Crystal; Symmetry; System; Theory; Result; lab value
CsAg5TeS2; P4/mmm; -; r²SCAN+rVV10; bulk modulus 46 GPa; -
strontium scandium osmium oxide Sr2ScOsO6; Fm-3m; -; r2SCAN meta-GGA; volume 12.8 Å³ per atom; -
Si6I7Br7; P1; -; PBEsol, on the structure from r²SCAN+D4; electronic permittivity in PBEsol 3.83; -
ReNF4; P1; -; r²SCAN+rVV10; magnetic moment 0.00 μB per atom; -
cobalt manganese molybdenum oxide CoMn2MoO6; R3; -; r²SCAN+U; computed band gap 0.87 eV; -
thorium diselenide; P-62m; -; HSE06 hybrid DFT; computed band gap 0.59 eV; -
lead titanium vanadium oxide Pb2TiVO6; I4mm; -; DFT (PBEsol); density 7.77 g/cm³; -
TiBrCl; C2/m; -; r2SCAN meta-GGA; "largest atomic moment 1.23 μB; magnetisation 0.00 T"; -
USbAs; P4/nmm; -; r²SCAN+rVV10; magnetic moment 0.00 μB per atom; -
WICl; P-1; -; r²SCAN+rVV10; formation energy -0.56 eV per atom; -
sodium copper selenide NaCuSe; P4/nmm; -; HSE06 hybrid DFT; computed band gap 1.23 eV; -
dipotassium oxide; C2/m; -; HSE06 hybrid DFT; formation energy -0.89 eV per atom; K2O (crIII): formation enthalpy = -361.7 kJ/mol (298.15 K)
LiCuS; P-1; no spin; r2SCAN meta-GGA; volume 17.6 Å³ per atom; -
sodium manganese aluminum arsenide NaMnAlAs2; Pmm2; -; r2SCAN meta-GGA; computed least direct gap 1.81 eV; -
rubidium copper chromium chloride Rb2CuCrCl6; P-3m1; -; r²SCAN+U; formation energy -1.61 eV per atom; -
potassium barium uranium oxide K4BaU3O12; Im-3m; -; r²SCAN+rVV10; computed band gap 2.24 eV; -
Hf-Mn-Fe compound HfMnFe; Imma; -; r2SCAN meta-GGA; computed band gap 0.00 eV; -
CsIrO4; Ima2; -; a learned potential, which relaxed it where DFT didn't; "volume, as a learned potential alone relaxes it 19.26 Å³ per atom; formation energy, as a learned potential alone relaxes it -0.797 eV per atom; energy above rivals, as a learned potential alone relaxes it 155 meV per atom"; -
potassium manganese vanadium oxide KMnVO4; P-3; -; r²SCAN+U; formation energy -2.33 eV per atom; -
calcium sulphate; Fmm2; -; r2SCAN meta-GGA; "density 2.98 g/cm³; energy above competing phases 5 meV/atom; cohesive energy 5.12 eV/atom"; CaSO4 (Cmcm): density = 3 g/cm³ (298 K), cohesive energy = 2887.8 kJ/mol (298 K, standard enthalpy of atomisation)
strontium magnesium phosphide SrMg2P2; I4/mmm; -; LAK; density 2.90 g/cm³; -
zinc zirconium nitride ZnZrN2; P6_3mc; -; HSE06 hybrid DFT; computed least direct gap 3.71 eV; -
Heusler YPd2In; -; -; r2SCAN meta-GGA; "shear modulus 34 GPa; Young's modulus 93 GPa"; -
mercury(II) fluoride; P4/nmm; -; DFT (PBE); volume 14.6 Å³ per atom; HgF2 (Fm-3m): volume = 14.17 Å³/atom (diffraction)